## RuNiAl2 [P4/mmm], (110) surface, 4.2 Å film
DFT-LDA results
density of states within about 0.2 eV of the Fermi level: 0.755 states/eV per atom

## Tl4InGa3Se8 [P-42m]
r²SCAN results
hole mass (harmonic mean over directions): 0.613 m_e
energy of mixing from TlInSe2 and TlGaSe2 in the I4/mcm structure: 3.989 meV/atom

## Ba2TiRuO6 [Fm-3m], Ta substituting for Ti, 1 in 4
r²SCAN results
substitution energy: -0.1 eV

## K2NiAs2 [Cmcm, no. 63]
GGA-PBE results
volume: 27 Å³/atom
lab value: volume 26.32 Å³/atom (diffraction)

## alpha-tin monoxide, 2D sheet, 2-layer slab
DFT-LDA results
electron affinity: 3.8 eV
lab value: SnO (P4/nmm): electron affinity 3.8 eV (printed film about 4 nm thick, UPS)

## delafossite PdCoO2(11-20) surface, 8.4 Å thick layer
DFT-LDA results
work function: 5.0 eV
lab value: PdCoO2 (R-3m): work function 7.8 eV (single crystal, (0001) face, scanning tunnelling microscopy)

## SiO2 [P213], neutral Si vacancy (site 1 of 2), 24-atom cell
r²SCAN+rVV10 results
net spin moment of the cell: 4 μB
largest spin moment on one atom: 0.742 μB

## In2Al2GaAs5 [C2]
GGA-PBEsol results
hole mass (harmonic mean over directions): 0.113 m_e
energy of mixing from In2Ga3As5 and In2Al3As5 in the C2 structure: 1.095 meV/atom

## TiGe2SiO8 [Pmmn, no. 59]
MACE-MPA-0 (machine-learned potential) results
bulk modulus: 219 GPa

## Mg5Zn2O7 [I4/mmm, no. 139], Ga at the Mg position (site 1 of 3), x_Ga = 10%
GGA-PBE results
lattice constant a: 3.036 Å
lattice constant c: 30.31 Å
mean distance from the doped site to its 6 nearest neighbours: 2.182 Å
change in volume per atom: 2.151 %

## HfTi3O8 [Amm2, no. 38]
GGA-PBEsol results
remark: doubtful
mean electron mass: 1.52 m_e

## Mg2GeSiN4 [Pc, no. 7], neutral antisite Si on the Ge sublattice, 32-atom supercell, referenced to the pure elements
r²SCAN+D3(BJ) results
remark: doubtful: it includes the strain energy of another functional's geometry
defect formation energy: -2.7 eV

## Si3Ge2Sn [P3m1, no. 156], neutral antisite Ge on the Si sublattice (next to 1 Ge and 3 Sn), 24-atom supercell, referenced to the pure elements
GGA-PBEsol results
defect formation energy: -0.1 eV

## Mn2CuAuIn8 [P422, no. 89]
PET-OMat-S (machine-learned potential) results
remark: not the ground state
transverse speed of sound in a polycrystal: 1.460 km/s
elastic Debye temperature: 178.6 K

## Mg2Ge3O8, (100) film, about 10 Å thick (on the ordered crystal's own axes), with Sn for the outermost Mg
GGA-PBEsol results
mean distance to the nearest neighbour: 1.910 Å
height between the outermost atoms: 9.352 Å
distance from a replaced site to the nearest atom of the rest of the film: 2.105 Å

## PbBi2SnO6 [R3, no. 146], Zr at the Bi position (site 2 of 2), 1 out of 8
MACE-MPA-0 (machine-learned potential) results
substitution energy: -6.3 eV